Computed values

Ge substituting for O in CuO [P42/mmc] (1 in 16) was studied in r2SCAN meta-GGA, where its density of states within about 0.4 eV of the Fermi level equals 0.505 states/eV per atom.

The (100) face of Bi2SnBa2 [P4/mbm, tetragonal] (slab thickness = 16.8 Å) was studied in DFT (PBEsol), where its work function equals 3.08 eV.

Within r2SCAN meta-GGA, the (110) face of TaHfC2 [P4/nmm, tetragonal] (slab thickness = 9.0 Å) is found to have a work function of 3.51 eV.

La substituting for Sc (13-fold site) in Sc5P4O [I4] (1 in 15) was studied in HSE06 hybrid DFT (remark: doubtful: it includes the strain energy of another functional's geometry), where its substitution energy equals 0.65 eV.

Within DFT (PBEsol), a thin film exposing the (100) face of V5TaC4 (approximately 12 Å thick, indexed in the ordered unit cell, with W on the outermost V sites) is found to have a density of states within about 0.2 eV of the Fermi level of 0.650 states/eV per atom.

Within MACE-MPA-0 (machine-learned potential), a neutral Rh antisite on the Hf site (Rh(Hf)) in GaRh6Hf [P4/mmm, tetragonal] (32-atom supercell, referenced to the pure elements) is found to have a defect formation energy of 3.04 eV.

Within PET-OMAD-S (machine-learned potential), Zr3SiC [Cmcm, orthorhombic] is found to have a shear modulus (Hill average) of 82.03 GPa, a Young's modulus (Hill average) of 205.1 GPa and a Poisson's ratio (Hill average) of 0.250.

Zr3Fe2Cu [P4/mmm] was studied in mBEEF (remark: doubtful: it includes the strain energy of another functional's geometry), where its energy of formation equals -0.18 eV per atom.

NbTaCoSe6 [Cm, monoclinic] was studied in MGGAC, where its density of states within about 0.4 eV of the Fermi level equals 0.387 states/eV per atom.

Within HSE06 hybrid DFT, a Ga-on-Al substitution (Ga(Al)) (site 9 of 9) in Al9CuAgPt [P4mm, tetragonal] (1 out of 36) is found to have a density of states within about 0.4 eV of the Fermi level of 0.258 states/eV per atom.

AuPd2Cr [P4/mmm, tetragonal] was studied in vdW-DF-C09, where its density of states within about 0.4 eV of the Fermi level equals 0.968 states/eV per atom, its spin polarisation near the Fermi level equals 68.57 % and its largest spin moment on one atom equals 3.403 μB.

Within HSE06 hybrid DFT, the (110) face of FeVTa2 [Fm-3m, cubic] (slab thickness = 10.8 Å) is found to have a density of states within about 0.2 eV of the Fermi level of 0.616 states/eV per atom.

A P-on-As substitution (P(As)) in Ga4N3As [Pm, monoclinic] (1 out of 4) was studied in r2SCAN meta-GGA, where its lattice constant a equals 5.518 Å, its lattice constant b equals 3.368 Å, its lattice constant c equals 5.881 Å, its mean distance from the doped site to its 4 nearest neighbours equals 2.247 Å and its change in volume per atom equals -0.855 %.

Within DFT (PBEsol), AgNi3Al4 [P-4m2, tetragonal] is found to have a density of states within about 0.4 eV of the Fermi level of 0.352 states/eV per atom.

The (100) face of MoTiN [P4/nmm, tetragonal] (slab thickness = 7.6 Å) was studied in DFT (PBEsol), where its work function equals 3.59 eV.

The (100) face of Pd2Ta [Immm, orthorhombic] (slab thickness = 5.7 Å) was studied in PET-MAD-S 1.6 (machine-learned potential), where its surface energy equals 2.38 J/m².

Within DFT-LDA, Pd3Ni3Ag2AuIn6 [R3] (remark: doubtful: it includes the strain energy of another functional's geometry) is found to have an energy of mixing from PdNiAuIn2 and PdNiAgIn2 in the P3m1 structure of 0.432 meV/atom.

Within HSE06 hybrid DFT, a neutral Sn antisite on the Hf site (Sn(Hf)) in SnHfO4 [P-421m, tetragonal] (24-atom supercell, referenced to the pure elements) (remark: doubtful: it includes the strain energy of another functional's geometry) is found to have a defect formation energy of 5.63 eV.

A W-on-Mo substitution (W(Mo)) in RhMoZr2 [P4/mmm, tetragonal] (1 out of 8) was studied in r2SCAN+SOC, where its density of states within about 0.4 eV of the Fermi level equals 0.765 states/eV per atom.

A neutral Ag antisite on the Mn site (Ag(Mn)) in InMnAgTe3 [P1, triclinic] (supercell size: 36 atoms) was studied in HSE06 hybrid DFT, where its computed widest gap near the Fermi level equals 1.030 eV, its computed gap between filled and empty levels equals 0.000 eV, its net spin moment of the cell equals 4.027 μB and its largest spin moment on one atom equals 4.473 μB.

A Si-on-O substitution (Si(O)) in rock-salt calcium oxide [Fm-3m, cubic] (1 out of 16) was studied in DFT (PBEsol), where its net spin moment of the cell equals 2 μB and its largest spin moment on one atom equals 0.841 μB.

Within r2SCAN meta-GGA, Co2Sr3O4Cl2 [I4/mmm, tetragonal] is found to have a lattice constant a of 3.924 Å, a lattice constant c of 22.65 Å, a density of 4.910 g/cm³, a mean distance to the nearest neighbour of 2.330 Å and a shortest distance between two atoms of 1.972 Å. Measurements on it find a = 4.007, c = 22.282 Å (298 K).

Within rev-vdW-DF2, a 2D sheet of SnNi2Te2 [P63/mmc, hexagonal] (3-layer) is found to have a work function of 5.08 eV.

The (001) face of InPt8 [I4/mmm, tetragonal] (slab thickness = 3.9 Å) was studied in HSE06 hybrid DFT, where its density of states within about 0.2 eV of the Fermi level equals 0.780 states/eV per atom.

Within DFT (PBEsol), the (100) face of Co2CaSiP [I4mm, tetragonal] (slab thickness = 5.7 Å) is found to have a work function of 3.95 eV.

The (10-10) surface of Y3PdZn3Ge2 [P-62m] (17.8 Å film) was studied in v2-sregTM, where its work function equals 3.12 eV.

The (11-20) face of GaZr2C [R3m, rhombohedral] (slab thickness = 4.9 Å) was studied in r2SCAN meta-GGA, where its computed band gap equals 0.00 eV.

Within LAK, an Ag-on-Cu substitution (Ag(Cu)) in CuCo2Nb [Fm-3m, cubic] (1 out of 8) (remark: doubtful: it includes the strain energy of another functional's geometry) is found to have a substitution energy of 1.28 eV.

Within r2SCAN meta-GGA, a neutral Mo-site vacancy (v(Mo)) (next to 6 Mo and 2 V) in Mo8V [I4/mmm, tetragonal] (supercell size: 27 atoms) is found to have a mean outward shift of the defect site's first shell of neighbours of -0.015 Å and a largest shift of a host atom of 0.030 Å.

Sn3Pb5S8 [Pmm2, orthorhombic] was studied in r2SCAN meta-GGA, where its lattice constant a equals 4.168 Å, its lattice constant b equals 11.87 Å, its lattice constant c equals 8.444 Å, its density equals 6.555 g/cm³, its mean distance to the nearest neighbour equals 2.857 Å and its mean distance from Pb to its 6 nearest neighbours equals 2.988 Å.

Within SevenNet-l3i5 (machine-learned potential), In3Te [P4/mmm, tetragonal] is found to have an energy of formation of -0.10 eV per atom.

Within mBEEF, the (100) surface of Sc2ZrAl5 [I4/mmm] (6.1 Å film) is found to have a work function of 3.96 eV.